{"formula": "CeRuPO", "sg": "P4/nmm", "xc": "r²SCAN+rVV10", "highest spin moment of any atom [Bohr magnetons]": 0.654}
{"formula": "InGaNb₂S₄Se₄", "case": "freestanding sheet, in the ScInNb₂S₄Se₄ lattice", "xc": "GGA-PBE", "remark": "doubtful: the gap is so narrow that the bands may be crossed or inverted", "calculated E_g [eV]": 0.03}
{"formula": "Mo₂SSe₂Te", "sg": "P3m1", "case": "under uniaxial strain of -1.5% in the [0001] direction", "xc": "PBE+D3(BJ)", "mean ε_trans [%]": 0.106}
{"formula": "InSb3Te6", "sg": "R3m", "xc": "LDA", "E_form [eV per atom]": -0.16}
{"formula": "ScSn₃Si₄", "sg": "Pm-3m", "case": "biaxial ε_∥ = +0.75%, (001) plane", "xc": "PET-OMat-S (machine-learned potential)", "ΔE vs. the undeformed cell [meV atom⁻¹]": 1.008, "half-trace of the in-plane stress tensor (compression negative) [GPa]": 0.879}
{"formula": "4H-silicon carbide", "sg": "P6₃mc", "xc": "GGA-PBEsol", "lowest q = 0 optical phonon frequency ν_opt (minus sign if imaginary) [cm-1]": 188.5, "direction-averaged optical dielectric constant": 7.195, "experiment": "electronic permittivity 6.56 (4H, in the basal plane)"}
{"formula": "Ca3AsPO8", "sg": "R3m", "case": "+3% uniaxial strain along [11-20]", "xc": "HSE06@PBE", "calculated E_g [eV]": 6.29}
{"formula": "BaMg₂P₂", "sg": "P-3m1", "case": "under biaxial strain of +2.25% in the (0001) plane, other dimensions fixed", "xc": "GGA-PBEsol", "lowest q = 0 optical phonon frequency ν_opt (minus sign if imaginary) [cm-1]": 100.8, "direction-averaged optical dielectric constant": 8.504, "long-wavelength index of refraction (isotropic average)": 2.916}
{"formula": "alpha-quartz silica", "sg": "P3₂21", "case": "under 5 GPa", "xc": "Vashishta (force field)", "average volume per atom [Å3/atom]": 11.3, "experiment": "SiO2 (P3121) at ambient pressure: volume 12.62 Å³/atom (diffraction)"}
{"formula": "MoRu₂IrO₈", "sg": "Pmmm", "xc": "SevenNet-0 (machine-learned potential)", "G_VRH [GPa]": 61.09, "E_Hill [GPa]": 169.7}
{"formula": "WVSeTe₃", "sg": "P3m1", "xc": "optB88-vdW", "magnetic moment [μB per atom]": 0.16}
{"formula": "Cu3Co5", "sg": "Pmm2", "xc": "GGA-PBE", "density of states N(E) averaged over approximately E_F ± 0.2 eV [states/eV per atom]": 0.931, "spin polarization near E_F [%]": -63.23, "highest spin moment of any atom [Bohr magnetons]": 1.652}
{"formula": "Ti₃Nb₂VN₆", "sg": "Amm2", "xc": "WC", "density of states N(E) averaged over approximately E_F ± 0.4 eV [states/eV per atom]": 0.464}
{"formula": "Sn₅Si₇", "sg": "Cm", "case": "biaxial ε_∥ = -1%, (001) plane", "xc": "PET-OMAD-S (machine-learned potential)", "ΔE vs. the undeformed cell [meV atom⁻¹]": 1.810, "half-trace of the in-plane stress tensor (compression negative) [GPa]": -1.155}
{"formula": "SnGe₇", "sg": "P-43m", "xc": "r²SCAN", "G_VRH [GPa]": 47.75, "E_Hill [GPa]": 115.2, "single-crystal elastic constant C11 [GPa]": 112.6, "single-crystal elastic constant C12 [GPa]": 41.61, "single-crystal elastic constant C44 [GPa]": 58.26, "polycrystalline Poisson's ratio ν (Hill average)": 0.206}
{"formula": "NiAs-type PtSn", "sg": "P6₃/mmc", "xc": "r²SCAN", "lowest q = 0 optical phonon frequency ν_opt (minus sign if imaginary) [cm-1]": 74.51}
{"formula": "Gd₄Pt₇Si₂", "sg": "Pbam", "xc": "PBE+U", "E_form [eV per atom]": -1.08}
{"formula": "ZrS₂ (zirconium disulfide)", "case": "freestanding sheet, uniaxial ΔL/L_0 = +1.2% along the in-plane direction orthogonal to a shortest lattice vector", "xc": "GGA-PBEsol", "remark": "without LO-TO splitting", "top zone-centre optical mode [cm-1]": 339}
{"formula": "LiTaO3", "sg": "Cmcm", "xc": "LDA", "ΔE relative to R3c [meV atom⁻¹]": 252.7}
{"formula": "calcite-type AlBO3", "sg": "R-3c", "xc": "GGA-PBE", "calculated E_g^dir [eV]": 6.048}
{"formula": "NiCu₂", "sg": "I4/mmm", "xc": "LAK", "remark": "doubtful", "density of states N(E) averaged over approximately E_F ± 0.2 eV [states/eV per atom]": 0.551}
{"formula": "GaInPSb", "sg": "Pmm2", "xc": "GGA-PBE", "bulk modulus B [GPa]": 50}
{"formula": "monoclinic zirconia", "sg": "P2₁/c", "case": "under biaxial strain of +1.6% in the (100) plane, other dimensions fixed", "xc": "GGA-PBE", "ΔE vs. the undeformed cell [meV atom⁻¹]": 7.717, "half-trace of the in-plane stress tensor (compression negative) [GPa]": 6.536}
{"formula": "HfGe2SiO8", "sg": "Pm", "case": "-0.8% biaxial strain in the (001) plane", "xc": "r²SCANh", "remark": "doubtful: it includes the strain energy of another functional's geometry", "ΔE vs. the undeformed cell [meV atom⁻¹]": -0.323}
{"formula": "CoAl₂O₄ (cobalt aluminate)", "sg": "Fd-3m", "xc": "optB88-vdW", "remark": "not the ground state", "highest spin moment of any atom [Bohr magnetons]": 2.557, "experiment": "ordered moment 1.9 μB (spinel, for Co, collinear, along [001])"}
{"formula": "ZrFeP", "sg": "P-62m", "xc": "PW91", "remark": "doubtful: it includes the strain energy of another functional's geometry", "E_form [eV per atom]": -1.04}
{"formula": "Co₂Ni₂Al₃", "sg": "R-3m", "case": "under biaxial strain of +2.4% in the (0001) plane, other dimensions fixed", "xc": "PET-OMat-S (machine-learned potential)", "ΔE vs. the undeformed cell [meV atom⁻¹]": 13.25, "half-trace of the in-plane stress tensor (compression negative) [GPa]": 6.697}
{"formula": "W2Mo2S3Se5", "sg": "P3m1", "case": "at 8 GPa", "xc": "PBE+D3(BJ)", "remark": "without LO-TO splitting", "top zone-centre optical mode [cm-1]": 456}
{"formula": "Ba₂CuCl₄I₂", "sg": "I4/mmm", "xc": "GGA-PBEsol", "density of states N(E) averaged over approximately E_F ± 0.2 eV [states/eV per atom]": 0.240, "highest spin moment of any atom [Bohr magnetons]": 0.046, "spin polarization near E_F [%]": -3.41}
{"formula": "cubic BaSnO3", "sg": "Pm-3m", "case": "started as Pm-3m", "xc": "MACE-MPA-0+D3(BJ) (machine-learned potential)", "average volume per atom [Å3/atom]": 14.4, "experiment": "volume 13.87 Å³/atom (diffraction)"}
{"formula": "Cu₂Al₂Se₃Te", "sg": "C2", "xc": "GGA-PBE", "shortest bond length from Al to its first coordination sphere [angstrom]": 2.436, "largest Al–ligand distance in the first coordination shell [angstrom]": 2.625}
{"formula": "cubic potassium hexabromostannate", "sg": "Fm-3m", "xc": "LDA", "E_form [eV per atom]": -1.59, "experiment": "K2SnBr6 (phase not stated): formation enthalpy -1218 kJ/mol (298 K)"}